r2SCAN run on orthorhombic LaGaO3 in Pnma finished: average volume per atom = 12 A^3/atom; vs lab value: volume = 11.78 Å³/atom (diffraction)
SevenNet-0 (machine-learned potential) run on As2 La1 U1 in P4/mmm, No. 123 finished: average volume per atom = 27 A^3/atom